Formula	Symmetry	Case	Method	Remark	Result	measured
Zr₂S₄Br₃Cl	P1, No. 1	-	r2SCAN+D3(BJ)	-	volume 25.8 Å³/atom	-
B₆P₂AsSb₃	P3m1, No. 156	-	PET-OMat-S (machine-learned potential)	-	shear modulus (Hill average) 97.75 GPa; Young's modulus (Hill average) 229.3 GPa; elastic constant C11 251.1 GPa; elastic constant C12 57.63 GPa; elastic constant C13 31.73 GPa; elastic constant C33 308.4 GPa	-
As₂Se₃	P-3m1, No. 164	biaxially strained by +0.8% in the (0001) plane	HSE06+D3	-	volume 23.4 Å³/atom	unstrained As2Se3 (P21/c): volume = 25.62 Å³/atom (diffraction)
Ga₃AlSbAs₃	P3m1, No. 156	-	r2SCANh	-	volume 24.1 Å³/atom	-
BaMg₂Au	Cmcm, No. 63	-	PBEsol	-	shear modulus (Hill average) 19.90 GPa; Young's modulus (Hill average) 50.07 GPa; Poisson's ratio (Hill average) 0.258; longitudinal speed of sound in a polycrystal 3.228 km/s; transverse speed of sound in a polycrystal 1.842 km/s; elastic Debye temperature 202.9 K	-
HfZr₃N₄	Pmmm, No. 47	-	HSE12s	-	density of states within about 0.2 eV of the Fermi level 0.278 states/eV per atom	-
BiSb₇	R3m, No. 160	-	PBEsol	-	density 7.175 g/cm³; mean distance to the nearest neighbour 2.931 Å; lattice constant a 8.691 Å; lattice constant c 11.27 Å; mean distance from Bi to its 6 nearest neighbours 3.146 Å; mean distance from Sb to its 6 nearest neighbours 3.146 Å	-
LaAu₂Sn₂	I4/mmm, No. 139	fixed LaAu₂Ge₂ cell	WC	-	density of states within about 0.2 eV of the Fermi level 0.277 states/eV per atom	-
Co₃Ag₃O₄	R-3m, No. 166	-	r2SCAN	not the ground state; without LO-TO splitting	top optical phonon 662 cm-1	-
CdBeSSe	Pmn2₁, No. 31	-	PBEsol	-	theoretical band gap 1.94 eV	-
FePdPt2	P4/mmm	-0.75% uniaxial strain along [110]	r2SCAN	-	mean transverse strain 0.246 %	-
VWGe4	C2/m	-	HISS	-	density of states within about 0.2 eV of the Fermi level 0.272 states/eV per atom	-
Mg₂CdN₂	C2/m, No. 12	-	LDA	doubtful: it includes the strain energy of another functional's geometry	energy of formation -0.44 eV/atom	-
1T-TiS₂	-	shear strain of +3.38% between the [11-20] and [1-100] directions	GFN1-xTB (tight binding)	without LO-TO splitting	top optical phonon 312 cm-1	-
CdMg₃ZnS₂Te₃	Cm, No. 8	biaxially strained by -0.8% in the (001) plane	HSE06	-	theoretical band gap 2.13 eV	-
TaCu	Pmmn	-	LDA	-	density of states within about 0.2 eV of the Fermi level 0.493 states/eV per atom; mean Fermi velocity 4.227 10⁵ m/s	-
CoAsS	Pmn2₁, No. 31	shear strain of +3.6% between the [010] and [001] directions	OFR2	-	density of states within about 0.2 eV of the Fermi level 0.057 states/eV per atom; energy relative to the unstrained cell 7.766 meV/atom; shear stress 4.758 GPa	-
KAlS2	Ama2	-	PBEsol	-	mean electronic relative permittivity 3.275; long-wavelength refractive index (mean over directions) 1.810	-
Hf₂Zr₃VN₆	P-62m, No. 189	-	TM	-	energy of formation -1.69 eV/atom	-
Fr₃AtI₂Br₃Cl₃	Cm, No. 8	-	r2SCAN	-	highest zone-centre vibration of the computed cell 234.7 cm⁻¹; energy of mixing from FrIBrCl and FrAtBrCl in the R3m structure 0.095 meV/atom	-
Pb₄SnTe₅	R-3m, No. 166	-	MVS	-	theoretical smallest direct gap 1.069 eV	Pb0.8Sn0.2Te (alloy, Fm-3m): band gap = 0.21 eV (300 K, p-type, near-surface region, from extrapolation of capacitance curve, electrolyte capacitance-voltage)
8H-SiC	P6₃mc, No. 186	at a pressure of 7.5 GPa	r2SCAN	-	theoretical smallest direct gap 3.288 eV	SiC (3C, F-43m) at ambient pressure: smallest direct gap = 6.0 eV (298 K)
W₃SnS₆Se₂	P3m1, No. 156	-	rVV10	-	elastic constant C33 55.28 GPa; elastic constant C44 4.32 GPa; Poisson's ratio (Hill average) 0.306	-
ilmenite-type ZnSnO₃	R-3, No. 148	biaxially strained by -1.5% in the (0001) plane	rigid-ion Morse (force field)	-	energy relative to the unstrained cell 5.677 meV/atom; mean in-plane stress, positive in tension -5.505 GPa	-